Relaxed structures from a DFT study of Zn on W's site in WSe2 (P63/mmc)

They can include metastable forms and reference structures, such as a clean host or a free molecule. Learned potentials proposed many of the starting structures, and made any amorphous part.

A periodic cell (Se36W17Zn, charge -1, net moment 3 μB), relaxed in HSE06:
54
Lattice="9.9001 0 0 4.95 8.5737 0 0 0 13.1509" pbc="T T T"
Se 1.722 0.893 1.612
Se 4.973 0.938 1.601
Se 8.229 0.93 1.649
Se 9.882 3.896 1.631
Se 4.95 6.673 1.648
Se 8.273 6.683 1.598
Se 11.539 6.688 1.601
Se 3.271 3.799 1.658
Se 6.613 3.804 1.658
W 3.363 1.851 3.275
W 6.535 1.875 3.293
Zn 9.963 1.956 3.287
W 4.938 4.754 3.284
W 8.241 4.845 3.289
W 11.534 4.848 3.289
W 6.661 7.571 3.278
W 9.906 7.627 3.284
W 13.143 7.578 3.28
Se 1.7 0.899 4.93
Se 8.214 0.937 4.93
Se 3.272 3.793 4.907
Se 6.607 3.809 4.92
Se 4.95 6.678 4.913
Se 4.952 0.937 4.967
Se 9.886 3.911 4.955
Se 8.27 6.689 4.969
Se 11.545 6.697 4.968
Se 3.297 1.903 8.207
Se 6.599 1.903 8.206
Se 9.899 1.904 8.208
Se 4.946 4.762 8.209
Se 8.248 4.761 8.207
Se 11.547 4.761 8.207
Se 6.596 7.62 8.208
Se 9.898 7.62 8.211
Se 13.199 7.621 8.207
W 1.654 0.955 9.86
W 4.954 0.959 9.86
W 8.254 0.956 9.859
W 3.302 3.813 9.86
W 6.604 3.813 9.859
W 9.903 3.815 9.859
W 4.953 6.673 9.861
W 8.251 6.67 9.86
W 11.556 6.671 9.859
Se 3.297 1.903 11.513
Se 6.601 1.903 11.512
Se 9.898 1.904 11.511
Se 4.948 4.76 11.511
Se 8.247 4.76 11.511
Se 11.548 4.761 11.512
Se 6.598 7.62 11.512
Se 9.899 7.619 11.508
Se 13.198 7.621 11.513

A periodic cell (Se36W17Zn, charge +2), relaxed in DD-RSH-CAM with forces of up to 0.15 eV/Å left:
54
Lattice="9.9001 0 0 4.95 8.5737 0 0 0 13.1509" pbc="T T T"
Se 8.289 6.706 1.547
Se 1.779 0.848 1.594
Se 5.026 0.945 1.605
Se 9.847 3.952 1.62
Se 4.969 6.658 1.627
Se 11.537 6.682 1.59
Se 8.31 0.934 1.699
Se 3.252 3.786 1.665
Se 6.619 3.788 1.665
W 3.364 1.82 3.262
W 6.552 1.89 3.35
Zn 10.096 2.032 3.274
W 4.944 4.753 3.291
W 8.192 4.912 3.288
W 11.513 4.87 3.302
W 6.692 7.492 3.289
W 9.915 7.634 3.289
W 13.17 7.571 3.253
Se 1.708 0.842 4.935
Se 8.242 0.985 4.919
Se 3.245 3.779 4.903
Se 4.944 6.676 4.926
Se 4.927 0.938 4.988
Se 6.612 3.832 4.956
Se 9.876 3.973 4.971
Se 8.295 6.691 5.029
Se 11.567 6.729 4.979
Se 3.31 1.909 8.211
Se 6.613 1.901 8.205
Se 9.907 1.907 8.209
Se 4.952 4.767 8.211
Se 8.258 4.766 8.21
Se 11.559 4.768 8.208
Se 6.605 7.622 8.213
Se 9.909 7.627 8.215
Se 13.211 7.628 8.21
W 1.664 0.967 9.862
W 4.97 0.966 9.861
W 8.263 0.96 9.86
W 3.311 3.818 9.861
W 6.615 3.819 9.854
W 9.918 3.82 9.858
W 4.963 6.68 9.866
W 8.262 6.676 9.859
W 11.569 6.682 9.86
Se 3.308 1.908 11.513
Se 6.612 1.911 11.511
Se 9.905 1.911 11.511
Se 4.956 4.763 11.509
Se 8.254 4.766 11.507
Se 11.559 4.769 11.509
Se 6.608 7.625 11.508
Se 9.909 7.625 11.506
Se 13.204 7.631 11.516

A periodic cell (Se36W17Zn, charge +1, net moment 1 μB), relaxed in DD-RSH-CAM with forces of up to 0.15 eV/Å left:
54
Lattice="9.9001 0 0 4.95 8.5737 0 0 0 13.1509" pbc="T T T"
Se 8.273 6.694 1.522
Se 1.724 0.841 1.628
Se 4.948 0.922 1.558
Se 8.231 0.925 1.648
Se 6.597 3.809 1.623
Se 9.836 3.942 1.63
Se 4.949 6.652 1.61
Se 11.508 6.681 1.556
Se 3.219 3.771 1.668
W 13.152 7.538 3.24
W 3.378 1.806 3.281
W 6.509 1.895 3.256
Zn 10.097 2.044 3.301
W 4.929 4.749 3.27
W 8.16 4.923 3.278
W 11.503 4.894 3.29
W 6.678 7.464 3.276
W 9.893 7.625 3.273
Se 8.295 0.982 4.79
Se 1.752 0.826 4.945
Se 3.234 3.777 4.894
Se 6.596 3.801 4.916
Se 4.931 6.665 4.914
Se 4.974 0.925 4.98
Se 9.852 3.992 4.962
Se 8.282 6.693 5.032
Se 11.544 6.729 4.979
Se 3.296 1.903 8.203
Se 6.598 1.901 8.202
Se 9.896 1.902 8.201
Se 4.942 4.759 8.204
Se 8.243 4.759 8.205
Se 11.546 4.761 8.202
Se 6.592 7.616 8.206
Se 9.898 7.622 8.209
Se 13.197 7.62 8.203
W 1.65 0.956 9.858
W 4.953 0.959 9.858
W 8.253 0.956 9.858
W 3.299 3.811 9.857
W 6.599 3.811 9.857
W 9.902 3.812 9.856
W 4.949 6.67 9.859
W 8.249 6.67 9.857
W 11.555 6.67 9.858
Se 3.295 1.903 11.513
Se 6.599 1.901 11.513
Se 9.896 1.903 11.512
Se 4.942 4.757 11.512
Se 8.244 4.758 11.508
Se 11.546 4.759 11.512
Se 6.594 7.617 11.509
Se 9.899 7.619 11.506
Se 13.196 7.621 11.514

A periodic cell (Se36W17Zn, charge -1, net moment 1 μB), relaxed in DD-RSH-CAM:
54
Lattice="9.9001 0 0 4.95 8.5737 0 0 0 13.1509" pbc="T T T"
Se 1.731 0.886 1.627
Se 8.205 0.934 1.643
Se 4.952 0.951 1.602
Se 9.876 3.932 1.633
Se 4.956 6.701 1.643
Se 8.287 6.702 1.554
Se 11.534 6.697 1.592
Se 3.276 3.814 1.663
Se 6.621 3.818 1.652
W 3.371 1.873 3.288
W 6.53 1.891 3.284
Zn 9.987 1.976 3.287
W 4.953 4.784 3.286
W 8.215 4.917 3.289
W 11.541 4.875 3.289
W 6.697 7.527 3.284
W 9.89 7.627 3.286
W 13.139 7.573 3.282
Se 1.731 0.887 4.944
Se 8.216 0.94 4.913
Se 3.278 3.814 4.913
Se 6.62 3.816 4.921
Se 9.877 3.937 4.948
Se 4.956 6.704 4.925
Se 4.958 0.95 4.971
Se 8.284 6.705 5.019
Se 11.539 6.701 4.98
Se 3.296 1.904 8.202
Se 6.599 1.903 8.202
Se 9.898 1.904 8.201
Se 4.946 4.761 8.204
Se 8.248 4.76 8.203
Se 11.547 4.76 8.201
Se 6.596 7.621 8.205
Se 9.899 7.623 8.209
Se 13.198 7.622 8.202
W 1.653 0.956 9.86
W 4.953 0.961 9.86
W 8.253 0.956 9.86
W 3.3 3.812 9.859
W 6.603 3.812 9.859
W 9.903 3.815 9.859
W 4.952 6.672 9.859
W 8.25 6.67 9.859
W 11.557 6.669 9.859
Se 3.296 1.904 11.518
Se 6.6 1.902 11.518
Se 9.898 1.904 11.518
Se 4.947 4.76 11.514
Se 8.248 4.759 11.514
Se 11.548 4.76 11.516
Se 6.597 7.62 11.516
Se 9.9 7.619 11.51
Se 13.198 7.621 11.517

A periodic cell (Se36W17Zn, charge -2, net moment 2 μB), relaxed in DD-RSH-CAM:
54
Lattice="9.9001 0 0 4.95 8.5737 0 0 0 13.1509" pbc="T T T"
Se 1.72 0.898 1.63
Se 4.965 0.932 1.571
Se 9.889 3.91 1.626
Se 4.952 6.676 1.648
Se 8.276 6.69 1.582
Se 11.539 6.701 1.576
Se 8.213 0.931 1.655
Se 3.261 3.789 1.671
Se 6.614 3.807 1.651
W 3.4 1.83 3.284
W 6.506 1.873 3.283
Zn 9.953 1.953 3.29
W 4.943 4.758 3.284
W 8.226 4.871 3.284
W 11.535 4.888 3.283
W 6.67 7.544 3.284
W 9.908 7.631 3.284
W 13.136 7.552 3.286
Se 1.721 0.898 4.936
Se 8.21 0.927 4.918
Se 3.261 3.79 4.897
Se 6.614 3.807 4.915
Se 9.888 3.912 4.944
Se 4.953 6.675 4.921
Se 4.966 0.93 4.997
Se 8.277 6.69 4.985
Se 11.538 6.698 4.992
Se 3.297 1.903 8.2
Se 6.601 1.903 8.2
Se 9.899 1.905 8.2
Se 4.947 4.761 8.203
Se 8.248 4.76 8.201
Se 11.547 4.76 8.199
Se 6.596 7.621 8.201
Se 9.898 7.622 8.208
Se 13.199 7.624 8.199
W 1.654 0.955 9.859
W 4.953 0.961 9.861
W 8.253 0.956 9.859
W 3.3 3.812 9.86
W 6.604 3.811 9.86
W 9.903 3.816 9.86
W 4.952 6.673 9.86
W 8.249 6.67 9.86
W 11.558 6.669 9.858
Se 3.295 1.903 11.52
Se 6.602 1.902 11.521
Se 9.899 1.904 11.519
Se 4.947 4.76 11.516
Se 8.248 4.76 11.518
Se 11.548 4.761 11.518
Se 6.597 7.621 11.519
Se 9.9 7.618 11.512
Se 13.199 7.622 11.519

A periodic cell (Se36W17Zn, charge -3, net moment 1 μB), relaxed in DD-RSH-CAM:
54
Lattice="9.9001 0 0 4.95 8.5737 0 0 0 13.1509" pbc="T T T"
Se 1.728 0.911 1.637
Se 4.964 0.95 1.598
Se 6.595 3.84 1.635
Se 9.886 3.891 1.636
Se 8.29 6.68 1.585
Se 11.532 6.69 1.567
Se 8.206 0.94 1.656
Se 3.278 3.822 1.657
Se 4.958 6.721 1.668
W 3.387 1.891 3.289
W 6.516 1.928 3.282
Zn 9.979 1.958 3.293
W 4.944 4.786 3.286
W 8.21 4.855 3.285
W 11.55 4.884 3.286
W 6.72 7.57 3.29
W 9.913 7.609 3.286
W 13.093 7.565 3.287
Se 1.738 0.905 4.949
Se 8.214 0.94 4.907
Se 3.278 3.825 4.918
Se 6.597 3.838 4.932
Se 9.886 3.891 4.939
Se 4.957 6.718 4.91
Se 4.971 0.949 4.975
Se 8.292 6.677 4.988
Se 11.533 6.689 5.006
Se 3.297 1.904 8.196
Se 6.601 1.902 8.195
Se 9.899 1.905 8.198
Se 4.947 4.763 8.199
Se 8.248 4.76 8.196
Se 11.546 4.76 8.194
Se 6.596 7.62 8.197
Se 9.899 7.623 8.205
Se 13.198 7.625 8.194
W 1.656 0.953 9.857
W 4.954 0.964 9.86
W 8.251 0.956 9.858
W 3.299 3.813 9.858
W 6.604 3.81 9.858
W 9.902 3.818 9.859
W 4.951 6.675 9.858
W 8.248 6.668 9.858
W 11.559 6.667 9.858
Se 3.295 1.903 11.522
Se 6.603 1.901 11.524
Se 9.899 1.904 11.518
Se 4.947 4.762 11.517
Se 8.246 4.76 11.52
Se 11.546 4.76 11.521
Se 6.598 7.622 11.52
Se 9.9 7.619 11.512
Se 13.198 7.624 11.521

A periodic cell (Se36W17Zn, charge -4), relaxed in DD-RSH-CAM with forces of up to 0.10 eV/Å left:
54
Lattice="9.9001 0 0 4.95 8.5737 0 0 0 13.1509" pbc="T T T"
Se 4.949 0.925 1.571
Se 9.87 3.901 1.633
Se 8.254 6.684 1.612
Se 11.528 6.696 1.582
Se 1.686 0.896 1.654
Se 8.2 0.926 1.672
Se 3.249 3.782 1.673
Se 6.589 3.805 1.655
Se 4.94 6.657 1.662
W 3.389 1.827 3.297
W 6.47 1.872 3.294
Zn 9.944 1.945 3.292
W 4.925 4.746 3.296
W 8.219 4.847 3.288
W 11.522 4.876 3.292
W 6.644 7.547 3.302
W 13.119 7.524 3.303
W 9.896 7.627 3.296
Se 1.696 0.89 4.948
Se 8.199 0.917 4.929
Se 3.246 3.784 4.917
Se 6.595 3.806 4.927
Se 9.87 3.878 4.937
Se 4.939 6.65 4.944
Se 4.952 0.925 5.021
Se 8.258 6.677 4.98
Se 11.522 6.686 5.012
Se 3.296 1.903 8.198
Se 6.605 1.898 8.197
Se 9.901 1.908 8.207
Se 4.95 4.762 8.201
Se 8.246 4.761 8.2
Se 11.548 4.76 8.199
Se 6.595 7.615 8.199
Se 9.901 7.622 8.211
Se 13.197 7.625 8.194
W 1.661 0.948 9.863
W 4.953 0.967 9.865
W 8.249 0.953 9.865
W 3.3 3.81 9.865
W 6.604 3.805 9.865
W 9.901 3.826 9.868
W 4.948 6.676 9.865
W 8.244 6.667 9.866
W 11.563 6.666 9.865
Se 3.295 1.903 11.532
Se 6.604 1.899 11.537
Se 9.902 1.905 11.523
Se 4.95 4.763 11.529
Se 8.242 4.762 11.531
Se 11.55 4.761 11.531
Se 6.597 7.62 11.531
Se 9.901 7.622 11.52
Se 13.197 7.627 11.533

A periodic cell (Se36W17Zn, charge -2), relaxed in DD-RSH-CAM with forces of up to 0.11 eV/Å left:
54
Lattice="9.9001 0 0 4.95 8.5737 0 0 0 13.1509" pbc="T T T"
Se 1.724 0.886 1.636
Se 4.938 0.946 1.624
Se 8.176 0.903 1.649
Se 3.307 3.83 1.635
Se 6.615 3.821 1.637
Se 9.885 3.873 1.648
Se 8.295 6.67 1.56
Se 11.524 6.657 1.578
Se 4.96 6.725 1.66
W 3.348 1.931 3.282
W 6.52 1.913 3.285
Zn 9.923 1.912 3.296
W 4.962 4.788 3.283
W 11.578 4.835 3.283
W 8.224 4.874 3.283
W 6.736 7.542 3.282
W 13.093 7.545 3.283
W 9.894 7.58 3.282
Se 1.725 0.883 4.929
Se 4.936 0.945 4.941
Se 8.169 0.899 4.926
Se 3.306 3.829 4.93
Se 6.615 3.821 4.929
Se 9.886 3.88 4.926
Se 4.961 6.724 4.908
Se 8.295 6.671 5.005
Se 11.524 6.656 4.987
Se 3.297 1.905 8.2
Se 6.6 1.903 8.2
Se 9.899 1.904 8.2
Se 4.949 4.764 8.204
Se 8.25 4.761 8.201
Se 11.547 4.76 8.199
Se 6.598 7.622 8.202
Se 9.9 7.624 8.208
Se 13.198 7.623 8.2
W 1.656 0.956 9.86
W 4.953 0.963 9.861
W 8.252 0.956 9.859
W 3.301 3.813 9.86
W 6.605 3.812 9.86
W 9.904 3.816 9.859
W 4.953 6.675 9.86
W 8.251 6.67 9.86
W 11.558 6.668 9.859
Se 3.296 1.904 11.521
Se 6.601 1.903 11.521
Se 9.899 1.904 11.518
Se 4.949 4.762 11.516
Se 8.249 4.759 11.518
Se 11.547 4.76 11.519
Se 6.599 7.622 11.519
Se 9.901 7.62 11.513
Se 13.198 7.623 11.52

A periodic cell (Se36W17Zn, net moment 2 μB), relaxed in DD-RSH-CAM with forces of up to 0.12 eV/Å left:
54
Lattice="9.9001 0 0 4.95 8.5737 0 0 0 13.1509" pbc="T T T"
Se 8.286 6.692 1.542
Se 1.73 0.859 1.632
Se 4.951 0.93 1.582
Se 6.616 3.807 1.644
Se 9.861 3.932 1.629
Se 4.956 6.677 1.633
Se 11.519 6.684 1.576
Se 8.235 0.931 1.712
Se 3.273 3.801 1.657
W 3.374 1.862 3.281
W 6.506 1.895 3.289
Zn 10.039 2.007 3.29
W 4.954 4.768 3.284
W 8.197 4.915 3.286
W 11.542 4.864 3.285
W 6.698 7.49 3.283
W 13.142 7.529 3.279
W 9.886 7.616 3.284
Se 1.725 0.856 4.931
Se 8.228 0.935 4.861
Se 3.273 3.799 4.91
Se 6.614 3.81 4.93
Se 9.864 3.939 4.945
Se 4.954 6.68 4.93
Se 4.942 0.927 4.987
Se 8.285 6.693 5.026
Se 11.525 6.69 4.99
Se 3.295 1.903 8.204
Se 6.598 1.902 8.204
Se 9.897 1.903 8.202
Se 4.945 4.76 8.204
Se 8.245 4.76 8.205
Se 11.546 4.759 8.203
Se 6.594 7.618 8.206
Se 9.898 7.621 8.21
Se 13.197 7.62 8.204
W 1.651 0.956 9.86
W 4.951 0.959 9.86
W 8.254 0.956 9.859
W 3.3 3.812 9.86
W 6.601 3.812 9.859
W 9.902 3.812 9.859
W 4.951 6.67 9.86
W 8.25 6.67 9.859
W 11.555 6.669 9.859
Se 3.295 1.903 11.516
Se 6.599 1.902 11.515
Se 9.897 1.903 11.516
Se 4.945 4.759 11.515
Se 8.245 4.759 11.513
Se 11.547 4.759 11.515
Se 6.595 7.618 11.513
Se 9.899 7.618 11.509
Se 13.197 7.62 11.515

A periodic cell (Se36W17Zn), relaxed in DD-RSH-CAM with forces of up to 0.20 eV/Å left:
54
Lattice="9.9001 0 0 4.95 8.5737 0 0 0 13.1509" pbc="T T T"
Se 8.284 6.694 1.536
Se 1.739 0.858 1.623
Se 4.968 0.934 1.586
Se 8.233 0.936 1.645
Se 6.616 3.801 1.647
Se 9.866 3.947 1.628
Se 4.949 6.674 1.64
Se 11.536 6.703 1.583
Se 3.244 3.781 1.675
W 3.388 1.814 3.283
W 6.533 1.873 3.287
Zn 10.023 1.996 3.289
W 4.936 4.751 3.284
W 8.179 4.918 3.286
W 11.52 4.897 3.285
W 6.687 7.481 3.282
W 9.893 7.622 3.284
W 13.147 7.569 3.282
Se 1.736 0.857 4.939
Se 8.228 0.936 4.927
Se 3.244 3.781 4.892
Se 6.614 3.802 4.924
Se 9.867 3.952 4.947
Se 4.949 6.676 4.925
Se 4.966 0.932 4.982
Se 8.284 6.695 5.031
Se 11.538 6.704 4.984
Se 3.296 1.903 8.205
Se 6.598 1.902 8.204
Se 9.897 1.903 8.203
Se 4.945 4.76 8.207
Se 8.246 4.759 8.207
Se 11.547 4.76 8.205
Se 6.595 7.62 8.208
Se 9.898 7.622 8.212
Se 13.198 7.621 8.204
W 1.651 0.956 9.86
W 4.953 0.961 9.86
W 8.254 0.956 9.86
W 3.3 3.812 9.86
W 6.601 3.811 9.86
W 9.902 3.812 9.859
W 4.95 6.67 9.86
W 8.25 6.67 9.86
W 11.557 6.669 9.859
Se 3.295 1.903 11.515
Se 6.6 1.902 11.516
Se 9.897 1.903 11.516
Se 4.945 4.759 11.512
Se 8.246 4.758 11.511
Se 11.547 4.76 11.513
Se 6.595 7.619 11.512
Se 9.9 7.619 11.507
Se 13.197 7.62 11.515

A periodic cell (Se36W17Zn, charge -1, net moment 3 μB), relaxed in DD-RSH-CAM:
54
Lattice="9.9001 0 0 4.95 8.5737 0 0 0 13.1509" pbc="T T T"
Se 1.723 0.893 1.604
Se 4.974 0.939 1.598
Se 8.228 0.929 1.64
Se 9.882 3.898 1.622
Se 4.951 6.673 1.644
Se 8.273 6.683 1.595
Se 11.54 6.688 1.598
Se 3.272 3.799 1.654
Se 6.613 3.804 1.654
W 3.361 1.851 3.275
W 6.538 1.875 3.294
Zn 9.962 1.955 3.287
W 4.938 4.754 3.284
W 8.241 4.844 3.289
W 11.533 4.846 3.289
W 6.66 7.572 3.279
W 9.906 7.627 3.284
W 13.145 7.58 3.28
Se 1.702 0.898 4.939
Se 8.213 0.936 4.939
Se 3.272 3.793 4.911
Se 6.608 3.81 4.925
Se 4.95 6.678 4.917
Se 4.953 0.938 4.97
Se 9.886 3.913 4.964
Se 8.27 6.689 4.972
Se 11.546 6.697 4.971
Se 3.297 1.903 8.204
Se 6.599 1.902 8.202
Se 9.898 1.904 8.204
Se 4.946 4.761 8.205
Se 8.248 4.761 8.203
Se 11.547 4.761 8.202
Se 6.596 7.62 8.204
Se 9.898 7.62 8.207
Se 13.199 7.621 8.203
W 1.654 0.955 9.86
W 4.954 0.959 9.86
W 8.254 0.956 9.859
W 3.302 3.813 9.86
W 6.604 3.813 9.858
W 9.903 3.816 9.859
W 4.953 6.673 9.861
W 8.251 6.67 9.86
W 11.557 6.671 9.859
Se 3.297 1.903 11.517
Se 6.6 1.903 11.516
Se 9.898 1.904 11.515
Se 4.947 4.76 11.514
Se 8.247 4.76 11.515
Se 11.547 4.761 11.516
Se 6.597 7.62 11.516
Se 9.898 7.619 11.512
Se 13.198 7.621 11.517
